Within PBEsol, scandium(III) oxide (R-3c) (cell parameters taken from Y2O3) is found to have a hole mass (harmonic mean over directions) of 1.078 m_e. Measurements on SiO2 (P42/mnm) at ambient pressure find a C44 of 258 GPa (single crystal, Brillouin scattering). stishovite (silicon dioxide) (P4_2/mnm) (at 5 GPa) was studied in rigid-ion Morse (force field), where its elastic constant C44 equals 142.6 GPa. Within PET-OMat-S (machine-learned potential), CoNi2GeAl2 (P4mm) (+2.4% uniaxial strain along [110]) is found to have a volume of 12.2 Å³ per atom. Within PBE+U, HfSi2GeO8 (Pm) is found to have a hole mass (harmonic mean over directions) of 5.334 m_e. ZnAgPt2 (Pmmm) (-1% biaxial strain parallel to (100)) was studied in PBEsol, where its lowest optical phonon at the zone centre (negative if imaginary) equals 79.42 cm⁻¹. AlFeLa2O6 (P4/mmm) (at 1.5 GPa) was studied in PBE (remark: doubtful), where its net moment equals 0.25 μB per atom. Within r2SCAN+D3(BJ), PtTe2 (P-3m1) (+3% uniaxial strain along [0001]) is found to have a mean transverse strain of -0.415 %. Within LDA, InAlPAs (R3m) is found to have a computed smallest direct gap of 0.820 eV. Within vdW-DF-C09, MgZnSSe (P3m1) (-0.8% uniaxial strain along [0001]) is found to have an energy relative to the unstrained cell of 0.350 meV/atom and a uniaxial stress, positive in tension of -0.598 GPa. Zn2MgO3 (Cm) (-2% axial strain in the [010] direction) was studied in PBE, where its lattice constant a equals 12.02 Å, its lattice constant b equals 3.231 Å, its lattice constant c equals 7.798 Å, its density equals 4.591 g/cm³, its mean distance to the nearest neighbour equals 1.989 Å and its shortest distance from Zn to its first shell of neighbours equals 1.995 Å. Within PBE, GaBa2SbO6 (P4/mmm) is found to have a shear modulus (Hill average) of 84.82 GPa, a Young's modulus (Hill average) of 207.5 GPa, an elastic constant C11 of 248.8 GPa, an elastic constant C12 of 82.18 GPa, an elastic constant C13 of 77.84 GPa and an elastic constant C33 of 170.1 GPa. Pb2NiLi6 (P-62m) was studied in PBEsol, where its volume equals 18.0 Å³ per atom. ScGa2PO7 (Cm) (+1.5% uniaxial strain along [010]) was studied in PW91, where its computed smallest direct gap equals 4.198 eV. Within PBE, cubic rubidium fluosilicate (Fm-3m) (+0.5% axial strain in the [001] direction) is found to have a volume of 17.9 Å³ per atom. Na2ZnFeF7 (Ima2) was studied in r2SCAN, where its net moment equals 0.00 μB per atom. SnSi7 (P-43m) (+1% biaxial strain in the (001) plane, other dimensions held) was studied in PBE0, where its computed smallest direct gap equals 1.531 eV. Within PBE, Cs5RbBr6 (P2/m) is found to have a lowest optical phonon at the zone centre (negative if imaginary) of 24.97 cm⁻¹. Experimentally, ZnS (R3m) has a volume of 19.85 Å³/atom (15-layer polytype, diffraction). 15R-ZnS (R3m) was studied in PBEsol, where its volume equals 19.2 Å³ per atom. LaSb5O12 (R-3m) (-2.4% biaxial strain parallel to (0001)) was studied in PBEsol, where its energy relative to the unstrained cell equals 12.96 meV/atom and its mean in-plane stress, positive in tension equals -6.190 GPa. Within PBE, MnNi2Ge2 (Cmcm) (+1.8% shear strain between [010] and [100]) is found to have a mean distance to the nearest neighbour of 2.400 Å, a shortest distance from Ni to its first shell of neighbours of 2.338 Å and a longest distance from Ni to its first shell of neighbours of 2.769 Å. Within WC, InBSb2 (P3m1) is found to have a density of states within about 0.2 eV of the Fermi level of 0.260 states/eV per atom and a mean Fermi velocity of 4.899 10⁵ m/s. Within PBEsol, PbSi3Ge4 (P-4m2) (remark: doubtful) is found to have a density of states within about 0.2 eV of the Fermi level of 0.055 states/eV per atom. Bi2SnSe4 (I-4m2) was studied in PBEsol, where its energy of formation equals -0.31 eV per atom. Pd3IrSi4 (Pm) (at 8 GPa) was studied in PBE, where its lattice constant a equals 5.504 Å, its lattice constant b equals 3.412 Å, its lattice constant c equals 6.080 Å, its density equals 9.072 g/cm³, its mean distance to the nearest neighbour equals 2.412 Å and its mean distance from the Ir site to its 6 nearest neighbours equals 2.447 Å. Within PET-OMat-S (machine-learned potential), Cu3Au-type Ni3Mn (ε_biax = +1% in the (111) plane, all other strains zero) is found to have an energy relative to the unstrained cell of 2.934 meV/atom and a mean in-plane stress, positive in tension of 4.059 GPa. In experiments on unstrained SnSe2 (CdI2-type layered, P-3m1), a = 3.83 Å (single crystal, HRTEM). In experiments on unstrained SnSe2 (trigonal, P-3m1), the density is 6.01 g/cm³. Within PBE+D3(BJ), 1T-SnSe2 (P-3m1) (+1% biaxial strain in the (0001) plane) is found to have a lattice constant a of 3.873 Å, a lattice constant c of 5.928 Å, a density of 5.966 g/cm³, a mean distance to the nearest neighbour of 2.737 Å, a shortest distance from Se to its first shell of neighbours of 2.737 Å and a longest distance from Se to its first shell of neighbours of 2.737 Å. Within PET-OMat-S+D3(BJ) (machine-learned potential), ScHS2 (Cmc2_1) (+0.5% biaxial strain parallel to (010)) is found to have an energy relative to the unstrained cell of 0.299 meV/atom and a mean in-plane stress, positive in tension of 0.515 GPa. Within LAK, Mo4W (R-3m) (remark: doubtful: it includes the strain energy of another functional's geometry) is found to have an energy of formation of 0.46 eV per atom. Within PBE, Mo2HfSrP6 (Pma2) (remark: doubtful: it includes the strain energy of another functional's geometry) is found to have an energy of formation of -0.60 eV per atom. Within PET-OMAD-S (machine-learned potential), Al4PAs2Sb (Pm) (-2.25% biaxial strain in the (010) plane) is found to have an energy relative to the unstrained cell of 9.424 meV/atom and a mean in-plane stress, positive in tension of -2.827 GPa. Au2LiSb2 (I4/mmm) was studied in PBE, where its density of states within about 0.2 eV of the Fermi level equals 0.281 states/eV per atom. Within PET-OMAD-S (machine-learned potential), a sheet of W2Se3S (remark: without LO-TO splitting) is found to have a top optical phonon of 392 cm⁻¹.